Within PBE0@PBE, GeSiO₄ (space group I4̄m2, No. 119) is found to have a theoretical band gap of 6.11 eV.

Within Tersoff (force field), Si3Ge5 (space group Cm) (+1% biaxial strain in the (001) plane) is found to have a volume of 21.9 Å³ per atom.

Zn₃CdO₄ (space group P3m1, No. 156) (uniaxial [0001] strain of +1.5%) was studied in LDA (VWN) (remark: doubtful: the gap is so narrow that the bands may be crossed or inverted), where its theoretical smallest direct gap equals 0.124 eV. In the lab, Zn3CdO4 (alloy, P63mc) shows a band gap of 2.46 eV (film, near-band-edge luminescence).

HfZrPb₂O₆ (space group P4/mmm, No. 123) was studied in MACE-MPA-0 (machine-learned potential), where its formation energy equals -2.62 eV per atom.

Within GGA-PBE, InBNP (space group P3m1, No. 156) is found to have a lowest optical phonon at the zone centre (negative if imaginary) of 129.8 cm⁻¹.

orthorhombic RuZrP (uniaxial [001] strain of -1%) was studied in r2SCAN meta-GGA, where its longest distance from P to its first shell of neighbours equals 2.767 Å and its mean transverse strain equals 0.316 %.

Within r2SCAN meta-GGA, RhVBa₃O₆ (space group C2/c, No. 15) is found to have a largest spin moment on one atom of 1.790 μB.

Within MACE-MPA-0 (machine-learned potential), Al₃TiO₆ (space group R3, No. 146) is found to have a volume of 9.2 Å³ per atom.

VGaCu₄O₈ (space group I4̄m2, No. 119) was studied in GGA-PBEsol, where its formation energy equals -1.19 eV per atom.

NiCoFe₂ (space group Cmmm, No. 65) was studied in TPSS, where its density of states within about 0.2 eV of the Fermi level equals 0.857 states/eV per atom, its mean Fermi velocity equals 3.022 10⁵ m/s, its spin polarisation near the Fermi level equals -53.99 % and its largest spin moment on one atom equals 2.571 μB.

Al₂AsSb (space group P4̄m2, No. 115) (-2% (001) biaxial strain) was studied in GW (G0W0 from PBE), where its theoretical band gap equals 1.16 eV.

Al₃InC₃ (space group P6̄m2, No. 187) (uniaxial [0001] strain of -0.5%) was studied in DFT-LDA, where its density of states within about 0.2 eV of the Fermi level equals 0.258 states/eV per atom.